r²SCAN predicts that the Ni-Al-Ag-Cu compound Ni12AlAgCu2 (P-1) ((010) biaxial strain, ε = +1.5%) has a length of lattice vector a of 4.385 Å, a lattice constant b of 6.557 Å, a c-axis lattice parameter of 6.750 Å, a density of 8.873 g/cm³, an average distance from each atom to its closest neighbor of 2.448 Å and a shortest Ag nearest-neighbour distance of 2.544 Å.

r²SCAN predicts that ruthenium bismuth oxide (RuBi2O6) (C2/m) ((100) biaxial strain, ε = -0.8%) has a length of lattice vector a of 16.06 Å, a lattice constant b of 3.755 Å, a c-axis lattice parameter of 7.991 Å, a density of 8.654 g/cm³, an average distance from each atom to its closest neighbor of 2.044 Å and a shortest Bi nearest-neighbour distance of 2.285 Å.

In experiments on Cu3SbS4 (famatinite, I-42m), the density is 4.52 g/cm³. r²SCAN gives Cu3SbS4 (P-43m) (P-43m atomic arrangement) a length of lattice vector a of 5.372 Å, a density of 4.721 g/cm³ and an average distance from each atom to its closest neighbor of 2.307 Å.

r²SCAN gives Ti2W2Co2NiPt (Cmmm) a length of lattice vector a of 7.337 Å, a lattice constant b of 7.552 Å, a c-axis lattice parameter of 3.894 Å, a density of 12.85 g/cm³, an average distance from each atom to its closest neighbor of 2.581 Å and a shortest Pt nearest-neighbour distance of 2.632 Å.

r²SCAN gives Ti4CN3 (Cmmm) (-1.6% uniaxial strain along [010]) a length of lattice vector a of 6.050 Å, a lattice constant b of 8.394 Å, a c-axis lattice parameter of 3.020 Å, a density of 5.316 g/cm³, an average distance from each atom to its closest neighbor of 2.095 Å and a shortest Ti nearest-neighbour distance of 2.086 Å.

r²SCAN predicts that the Y-Li-In compound Y5LiIn4 (P4/mmm) has a length of lattice vector a of 3.644 Å, a c-axis lattice parameter of 19.75 Å, a density of 5.765 g/cm³, an average distance from each atom to its closest neighbor of 3.233 Å, a shortest In nearest-neighbour distance of 3.205 Å and a longest In bond length in the first coordination shell of 4.054 Å.

r²SCAN gives the Pd-Ag compound Pd5Ag (P4/mmm) a length of lattice vector a of 2.779 Å, a c-axis lattice parameter of 11.91 Å, a density of 11.55 g/cm³ and an average distance from each atom to its closest neighbor of 2.767 Å.

r²SCAN+rVV10 predicts that Si2C3 (R3m) (4 GPa) (remark: doubtful: the cell's symmetry or starting geometry may have kept it from a lower structure) has a length of lattice vector a of 2.787 Å, a c-axis lattice parameter of 42.22 Å, a density of 3.236 g/cm³ and a volume change of -2.282 %.

r²SCAN gives MgZrPd2 (Cmmm) (+3% biaxial strain in the (100) plane) a length of lattice vector a of 6.456 Å, a lattice constant b of 14.07 Å, a c-axis lattice parameter of 3.117 Å, a density of 7.704 g/cm³, an average distance from each atom to its closest neighbor of 2.845 Å and a shortest Zr nearest-neighbour distance of 2.847 Å.

Experimentally, C10H14O4Pt (P-1) has a = 5.724, b = 7.075, c = 7.942 Å (single crystal, 200 K, single-crystal X-ray diffraction, on the paper's own axes). HSE06+D3 gives C10H14O4Pt (P-1) ((001) biaxial strain, ε = -2.4%) a length of lattice vector a of 5.650 Å, a lattice constant b of 6.722 Å, a c-axis lattice parameter of 7.939 Å, a density of 2.495 g/cm³, an average distance from each atom to its closest neighbor of 1.170 Å and a shortest Pt nearest-neighbour distance of 1.975 Å.

r²SCAN predicts that the Y-Ag-Cd compound Y2AgCd (P4/mmm) ((001) biaxial strain, ε = +3.6%) has a length of lattice vector a of 3.794 Å, a c-axis lattice parameter of 7.170 Å, a density of 6.404 g/cm³, an average distance from each atom to its closest neighbor of 3.210 Å, a shortest Cd nearest-neighbour distance of 3.260 Å and a longest Cd bond length in the first coordination shell of 3.794 Å.

r²SCAN+D3(BJ) predicts that HfZrSTeSe2 (Pm) ((100) biaxial strain, ε = -0.75%) has a length of lattice vector a of 6.380 Å, a lattice constant b of 3.758 Å, a c-axis lattice parameter of 6.512 Å, a density of 6.248 g/cm³, an average distance from each atom to its closest neighbor of 2.631 Å and a shortest Te nearest-neighbour distance of 2.882 Å.